First-principles data

Compound & Space group & Case & measured & Functional & Remark & Result \\
\hline
AgBeAs & P6_3/mmc & - & - & GGA-PBEsol & doubtful & minimum optical phonon frequency ω_min at the Γ point (imaginary modes negative) 40.71 cm⁻¹ \\
WMoS2Se2 & P3m1 & -1% biaxial strain in the (0001) plane & - & r2SCAN+rVV10 & - & energy difference ΔE with respect to the unstrained lattice 3.257 meV per atom; mean biaxial stress (tension positive) -2.741 GPa \\
GaAl5PSb4As & Pm & (100) plane strained biaxially by +1.5%, remaining dimensions unchanged & - & PET-OMat-S (machine-learned potential) & - & energy difference ΔE with respect to the unstrained lattice 4.968 meV per atom; mean biaxial stress (tension positive) 1.875 GPa \\
YPd3Ge & P4mm & - & - & PET-MAD-S 1.6 (machine-learned potential) & - & E_f -0.79 eV per atom \\
Sn2SSe & Imma & - & - & GGA-PBE & - & mass density 5.485 g/cc; mean nearest-neighbour distance 2.956 angstrom; cell length a 8.420 angstrom; b-axis length 11.91 angstrom; c-axis lattice parameter 8.418 angstrom \\
PbTiO3 & I4/mcm & - & - & revPBE & doubtful: it includes the strain energy of another functional's geometry & ΔE (vs. Pm-3m phase) -0.77 meV per atom \\
WMoO6 & - & 2D sheet, under an in-plane biaxial strain of -0.75% & - & GGA-PBEsol & - & calculated bandgap 1.05 eV \\
Sr2CaHf2O7 & I4mm & - & - & r²SCAN & - & average electron effective mass 0.52 m₀ \\
VTaNbC3 & I4mm & - & - & SevenNet-l3i5 (machine-learned potential) & - & minimum optical phonon frequency ω_min at the Γ point (imaginary modes negative) 108.4 cm⁻¹ \\
InBiTe & P3m1 & - & - & GGA-PBE & - & density of electronic states g(E) within roughly 0.4 eV on either side of the Fermi level 0.514 states/eV per atom \\
AlNbAs2Cl2 & P2/m & - & - & r2SCAN+D3(BJ) & doubtful: the k-mesh, or the interpolation on it, may be too coarse & density of electronic states g(E) within roughly 0.2 eV on either side of the Fermi level 0.435 states/eV per atom \\
WMoSe4 & - & sheet, on the lattice of WMoS4 & - & GLLB-SC & - & calculated bandgap 2.00 eV \\
MgZnO2 & R-3m & +1% axial strain in the [11-20] direction & - & MACE-MPA-0 (machine-learned potential) & - & minimum optical phonon frequency ω_min at the Γ point (imaginary modes negative) 101.5 cm⁻¹ \\
corundum V2O3 & - & uniaxial strain ∥ [0001]: +2.4%, transverse dimensions constant & - & r2SCAN+rVV10 & doubtful & density of electronic states g(E) within roughly 0.2 eV on either side of the Fermi level 0.565 states/eV per atom; spin polarization P close to the Fermi level 91.88 % \\
ZrMn2 & Fd-3m & - & ZrMn2 (P63/mmc): formation enthalpy -74.1 kJ/mol (powder, high-temperature direct synthesis calorimetry) & r²SCAN & - & E_f -0.01 eV per atom \\
MgMn4S6 & R-3 & - & - & WC & - & density of electronic states g(E) within roughly 0.4 eV on either side of the Fermi level 0.540 states/eV per atom; spin polarization P close to the Fermi level -28.36 %; maximum spin magnetic moment on a single atom 3.905 μB \\
olivine MnPO4 & - & - & - & r²SCAN & - & calculated band gap on the k-point mesh, which may exceed the true gap (0 if below 0.1 eV) 0.55 eV \\
NiFe & P-6m2 & -2.4% uniaxial strain along [1-100] & - & GGA-PBE & - & calculated bandgap 0.00 eV \\
WNb2VO8 & Pm & - & - & GGA-PBEsol & - & shortest O–neighbor distance in the first coordination shell 1.907 angstrom; longest O–X distance (X = first-shell neighbor) 2.069 angstrom \\
Pb2InNbO6 & Amm2 & under biaxial strain of +1% in the (100) plane & - & GGA-PBE & - & cell length a 8.092 angstrom; b-axis length 6.080 angstrom; c-axis lattice parameter 6.226 angstrom; mass density 7.786 g/cc; mean nearest-neighbour distance 2.051 angstrom; shortest O–neighbor distance in the first coordination shell 1.845 angstrom \\
In2AlP2As & P3m1 & - & - & GGA-PBE & doubtful & average high-frequency dielectric constant 11.15 \\
InS & - & 2D sheet & - & optB88-vdW & - & calculated bandgap 1.63 eV \\
2H-SiGe & - & -1.2% axial strain in the [11-20] direction & - & GGA-PBEsol & - & cell length a 3.897 angstrom; c-axis lattice parameter 6.451 angstrom; mass density 3.973 g/cc; mean nearest-neighbour distance 2.383 angstrom; shortest Si–neighbor distance in the first coordination shell 2.383 angstrom; longest Si–X distance (X = first-shell neighbor) 2.408 angstrom \\
CaGa2Se4 & I-4 & - & - & DFT-LDA & - & Voigt–Reuss–Hill shear modulus 17.12 GPa; polycrystalline Young's modulus (Hill) 43.78 GPa; c11 77.89 GPa; c12 21.88 GPa; c13 24.90 GPa \\